Computed values

B3PW91 run on MgMoN2 (P63/mmc) finished: calculated lowest direct bandgap = 2.797 eV
HISS run on Fr₂GeCl₄ (I4/mmm, #139) finished: calculated lowest direct bandgap = 2.610 eV, directionally averaged hole effective mass (harmonic mean) = 0.251 m₀, Voigt–Reuss–Hill shear modulus = 8.66 GPa, Hill Young's modulus E_H = 22.59 GPa, single-crystal elastic constant C11 = 41.49 GPa, single-crystal elastic constant C12 = 8.74 GPa
HSE run on MgTe (R3m) finished: calculated lowest direct bandgap = 3.283 eV; vs experiment: MgTe (F-43m): band gap = 3.67 eV (2 K)
r²SCAN run on ZnO (F4̄3m, #216), +4.5% [001] uniaxial strain, lateral dimensions fixed finished: calculated lowest direct bandgap = 1.012 eV; vs experiment: unstrained ZnO (zinc blende, F-43m): band gap = 3.27 eV
GGA-PBEsol run on RbMg4Sb3 (P4/mmm), at 4 GPa finished: calculated lowest direct bandgap = 0.530 eV
HSE run on HfSn₂O₆ (P3̄1m, #162) finished: calculated lowest direct bandgap = 4.781 eV
r2SCAN+D3(BJ) run on CsK2RbAu2P2 (Pm), -1% biaxial strain in the (001) plane finished: calculated lowest direct bandgap = 1.143 eV
HISS run on RuIn₃ (P4₂/mnm, #136) finished: calculated lowest direct bandgap = 1.186 eV
HSE run on Li2MgCdSb2 (P-4m2) finished: calculated lowest direct bandgap = 1.618 eV
DSH run on Na₂ZnSiS₄ (I4̄, #82) finished: calculated lowest direct bandgap = 5.351 eV
PBEsol+U run on La₂Si₂O₇ (C2/m, #12), with the lattice vectors of La₂Ti₂O₇ finished: calculated lowest direct bandgap = 4.161 eV
HSE run on CdHg3S4 (R3m), at 0.5 GPa finished: calculated lowest direct bandgap = 0.710 eV
HSE run on Fr₂NbSeCl₅ (I4mm, #107) finished: calculated lowest direct bandgap = 2.870 eV, directionally averaged hole effective mass (harmonic mean) = 1.834 m₀
DD-RSH-CAM run on CsK₂Ag₃Sb₂ (R3̄m, #166) finished: calculated lowest direct bandgap = 1.981 eV
LDA run on TiRuAl₂ (F4̄3m, #216) finished: calculated lowest direct bandgap = 0.498 eV
AK13 run on ordered Ge₀.₂Si₀.₈C (P3m1, #156) finished: calculated lowest direct bandgap = 3.600 eV